Calculated properties

| Formula | Space group | Case | Theory | Remark | Result | expt. |
|---|---|---|---|---|---|---|
| Sn2CoTaO6 (tin cobalt tantalum oxide) | Fm-3m, no. 225 | - | SevenNet-l3i5 (machine-learned potential) | - | lowest optical phonon at the zone centre (negative if imaginary) -193.9 cm⁻¹ | - |
| V2WTa2C5 (vanadium tungsten tantalum carbide) | R-3m, no. 166 | - | MACE-MPA-0 (machine-learned potential) | - | lowest optical phonon at the zone centre (negative if imaginary) -32.03 cm⁻¹ | - |
| CdI2 | - | sheet, +0.75% biaxial strain in its plane | PET-OMat-S (machine-learned potential) | - | lowest optical phonon at the zone centre (negative if imaginary) 45.34 cm⁻¹ | - |
| As1 In5 P4 | Cm, no. 8 | - | GFN1-xTB (tight binding) | - | lowest optical phonon at the zone centre (negative if imaginary) 36.69 cm⁻¹ | - |
| CuAu-ordered InGaSb2 | P-4m2, no. 115 | - | GGA-PBEsol | - | lowest optical phonon at the zone centre (negative if imaginary) 41.44 cm⁻¹ | - |
| cubic perovskite RbZnF3 | - | - | GGA-PBE | - | lowest optical phonon at the zone centre (negative if imaginary) 111.4 cm⁻¹; mean electronic relative permittivity 2.503; long-wavelength refractive index (mean over directions) 1.582; birefringence (extraordinary less ordinary index) 0.000 | refractive index 1.508 (powder, at 589 nm, grain immersion) |
| 3R-WS2 | - | uniaxial strain ∥ [11-20]: -1.6% | PBE+D3(BJ) | - | lowest optical phonon at the zone centre (negative if imaginary) 295.7 cm⁻¹ | - |
| trigonal Te | P3_121, no. 152 | under 2 GPa | LDA | - | lowest optical phonon at the zone centre (negative if imaginary) 77.77 cm⁻¹ | - |
| As2 B1 Ga1 | R3m, no. 160 | in the unit cell of GaBP2 | PET-MAD-S 1.6 (machine-learned potential) | - | lowest optical phonon at the zone centre (negative if imaginary) 72.59 cm⁻¹ | - |
| half-Heusler HfNiSn | F-43m | -3% uniaxial strain along [111] | PET-MAD-S 1.6 (machine-learned potential) | - | lowest optical phonon at the zone centre (negative if imaginary) 173.2 cm⁻¹ | - |
| Ti2NbVN4 (titanium niobium vanadium nitride) | C2/m, no. 12 | - | GFN1-xTB (tight binding) | - | lowest optical phonon at the zone centre (negative if imaginary) -65.13 cm⁻¹ | - |
| 3C-SiC | F-43m, no. 216 | uniaxial strain ∥ [001]: -0.5% | MEAM (force field) | - | lowest optical phonon at the zone centre (negative if imaginary) 1141 cm⁻¹ | - |
| WZ InP | - | - | PET-OMat-S (machine-learned potential) | - | lowest optical phonon at the zone centre (negative if imaginary) 53.55 cm⁻¹ | - |
| Se5S | C2 | - | MACE-MPA-0+D3(BJ) (machine-learned potential) | doubtful: it relaxed to a cell whose proportions differ from the given one's by over 8% | lowest optical phonon at the zone centre (negative if imaginary) 36.93 cm⁻¹ | - |
| S1 Se1 Te2 Zn4 | P3m1, no. 156 | - | PET-OMat-S (machine-learned potential) | - | lowest optical phonon at the zone centre (negative if imaginary) 34.03 cm⁻¹ | - |
| K2PdCl4 (potassium palladium chloride) | P4/mmm, no. 123 | biaxially strained by +1.5% in the (001) plane, cell otherwise fixed | PET-OMAD-S+D3(BJ) (machine-learned potential) | - | lowest optical phonon at the zone centre (negative if imaginary) 86.22 cm⁻¹ | - |
| Al2 B1 Sb4 Sc1 | P3m1, no. 156 | - | PET-MAD-S 1.6 (machine-learned potential) | - | lowest optical phonon at the zone centre (negative if imaginary) 19.91 cm⁻¹ | - |
| TaNb4C5 (tantalum niobium carbide) | C2/m, no. 12 | - | PET-OMat-S (machine-learned potential) | - | lowest optical phonon at the zone centre (negative if imaginary) 107.5 cm⁻¹ | - |
| Cd2AgIn | F-43m | - | GGA-PBEsol | - | lowest optical phonon at the zone centre (negative if imaginary) 64.58 cm⁻¹ | - |
| Ge1 N4 Si2 | Imma, no. 74 | - | GGA-PBEsol | - | lowest optical phonon at the zone centre (negative if imaginary) 171.0 cm⁻¹; mean electronic relative permittivity 5.804; long-wavelength refractive index (mean over directions) 2.409 | - |
| CsCu2Br3 (cesium copper bromide) | Cmcm, no. 63 | under 3 GPa | GGA-PBEsol | - | lowest optical phonon at the zone centre (negative if imaginary) 14.76 cm⁻¹; mean electronic relative permittivity 4.610; long-wavelength refractive index (mean over directions) 2.147 | - |
| Ge1 Si2 | P3m1, no. 156 | biaxially strained by -0.8% in the (11-20) plane | GGA-PBEsol | - | lowest optical phonon at the zone centre (negative if imaginary) 69.89 cm⁻¹ | - |
| D03 TaW3 | - | - | GGA-PBE | - | lowest optical phonon at the zone centre (negative if imaginary) 172.9 cm⁻¹ | - |
| HfSiC2 | P63mc | - | SevenNet-0 (machine-learned potential) | - | lowest optical phonon at the zone centre (negative if imaginary) 62.99 cm⁻¹ | - |